With GGA-PBE, we obtain for B1 NaCl a calculated minimum direct energy gap of 5.205 eV. In the lab, it shows an optical gap of 7.9 eV (lowest absorption peak).